Calculated properties

Formula; Space group; System; Theory; Remark; Result; experiment
tetragonal CO4Sn (100); I-4; 4.8 Å thick film; DFT (PBE); -; surface formation energy 0.51 J m-2; -
A15 V3Sn; Pm-3n; -; WC; doubtful; DOS near E_F (about ±0.4 eV) 1.234 states/eV per atom; -
312 MAX phase C2GeTi3; -; Nb on the Ti site (Nb_{Ti}) (6-fold site), substituted fraction x = 1/24; DFT (PBEsol); -; DOS near E_F (about ±0.4 eV) 0.312 states/eV per atom; -
rhombohedral Ag2BiNbO6; R3; -; r2SCAN meta-GGA; doubtful: it includes the strain energy of another functional's geometry; E_f -1.27 eV per atom; -
tetragonal CHf2N2Ti (001); I4/mmm; 13.7 Å thick film; DFT-LDA; -; vacuum work function 2.83 eV; -
tetragonal SbSn (100); P4/mmm; 9.3 Å thick film; PW91; -; calculated bandgap energy 0.00 eV; bulk SbSn (phase not stated): band gap 0 eV (a metal, no gap)
tetragonal O6SnSr2Ti (100); I4/m; 11.3 Å thick film; DFT (PBEsol); -; calculated bandgap energy 2.59 eV; -
trigonal AlCuTi; P3m1; -; rev-vdW-DF2; doubtful: it includes the strain energy of another functional's geometry; E_f -0.07 eV per atom; -
trigonal C2NbTa; P3m1; neutral H interstitial (H_{i}), 36-atom supercell, elemental reference states; PET-OMat-S (machine-learned potential); -; defect formation enthalpy ΔH_f 1.12 eV; -
PtSe2; -; neutral vacancy on the Pt sublattice (V_{Pt}) in a sheet, 36 atoms per supercell; HSE06 hybrid DFT; -; E_vac − E_CBM 4.63 eV; -
gamma-InSe; R3m; -; PBE+D3(BJ); -; "unit cell dimension a 4.038 angstrom; lattice constant c 24.89 angstrom"; a = 4, c = 24.946 Å (γ-3R, single crystal)
rhombohedral GeS6SnZn2; R3; -; revTPSS; doubtful: the gap is so narrow that the bands may be inverted; hole eff. mass (directional harmonic avg.) 0.662 m_e; -
hexagonal GaRu3 (0001); P63/mmc; 8.6 Å thick film; optB88-vdW; -; vacuum work function 4.97 eV; -
tetragonal O3PbTi; -; -; DFT (PBE); -; V/N 14.1 Å³ per atom; volume 12.68 Å³/atom (298 K, diffraction)
C2PV; -; two-dimensional crystal; DFT (PBEsol); -; ionization potential (IP) 6.31 eV; -
HfZr2TiN4; R3m; Ta substituting for Zr (site 1 of 2), 12.5% Ta; LAK; -; DOS near E_F (about ±0.4 eV) 0.345 states/eV per atom; -
monoclinic Bi4Br3IO4; Pm; -; SevenNet-0 (machine-learned potential); -; "isotropic shear modulus μ (Hill approximation) 8.78 GPa; isotropic Young's modulus in the Voigt–Reuss–Hill (VRH) scheme 22.89 GPa; highest Γ-point phonon frequency of the simulation cell 477.4 cm⁻¹; Poisson's ratio (Voigt–Reuss–Hill average) 0.303; longitudinal wave velocity of the polycrystalline aggregate 2.066 km s⁻¹; aggregate shear-wave velocity V_S 1.098 km s⁻¹"; -
monoclinic Cd2SSe; Cm; neutral S self-interstitial (S_{i}), 36-atom supercell, elemental reference states; DFT (PBEsol); -; defect formation enthalpy ΔH_f 1.14 eV; -
CaSO4; F-43m; (110) surface, 9.0 Å film; DFT (PBEsol); -; "average nearest-neighbor distance 1.584 angstrom; extent of the slab's atomic coordinates along the surface normal 8.148 angstrom; minimum nearest-neighbour distance 1.437 angstrom"; -
rhombohedral BiSb3Se6; R3m; P on the Se site (P_{Se}) (site 3 of 6), doped with 16.7% phosphorus; PBE+D3(BJ); doubtful; lattice constant c 55.16 angstrom; -
AgBiP2Se6; -; neutral Bi on the Se site (Bi_{Se}) (3-fold site) in a sheet, 30-atom supercell, elemental reference states; PET-OMat-S (machine-learned potential); -; defect formation enthalpy ΔH_f 1.09 eV; -
rhombohedral AlLaO3; R-3c; -; HSE06 hybrid DFT; -; "calculated widest gap in the density of states around E_F 5.540 eV; calculated energy of the lowest unoccupied state relative to the highest occupied state 5.540 eV"; band gap 5.6 eV (single crystal, optical measurement)
4H-CdI2; -; two-dimensional crystal, thickness of 2 layers; LDA (VWN); -; calculated bandgap energy 2.13 eV; bulk CdI2 (P63mc): band gap 3.47 eV (an indirect gap, at an unstated temperature, from the absorption edge)
rhombohedral STeW; R3m; two-dimensional crystal, thickness of 4 layers; DFT-LDA; doubtful; vacuum work function 5.98 eV; -
monoclinic P2Se3; P21/c; two-dimensional crystal, thickness of 3 layers; PBE+D3(BJ); -; cleavage energy 0.41 J m-2; -
rhombohedral C2TaV; R-3m; -; DFT (PBEsol); -; "DOS near E_F (about ±0.2 eV) 0.406 states/eV per atom; average v_F 4.937 10⁵ m/s"; -
rhombohedral GeRu5Si4; R-3m; -; r2SCAN meta-GGA; -; DOS near E_F (about ±0.4 eV) 0.157 states/eV per atom; -
bismite (Bi2O3); -; -; MACE-MPA-0 (machine-learned potential); -; E_f -1.39 eV per atom; formation enthalpy -573.9 kJ/mol, or -1.19 eV/atom
cubic AlNi2Ti (110); Fm-3m; 8.3 Å thick film; DFT (PBE); -; calculated bandgap energy 0.00 eV; bulk AlNi2Ti (Heusler, Fm-3m): band gap 0 eV (a metal, no gap)
rhombohedral Br2GeLa2; R-3m; -; r2SCAN+rVV10; -; calculated E_g^dir 0.670 eV; -
tetragonal Ag5CdMg4 (110); P4/mmm; 9.5 Å thick film; r2SCAN+rVV10; doubtful; DOS near E_F (about ±0.2 eV) 0.349 states/eV per atom; -
tetragonal Ge2HfO8Zr; I-4; neutral Li interstitial (Li_{i}), 24-atom supercell, elemental reference states; r2SCAN meta-GGA; -; defect formation enthalpy ΔH_f 1.70 eV; -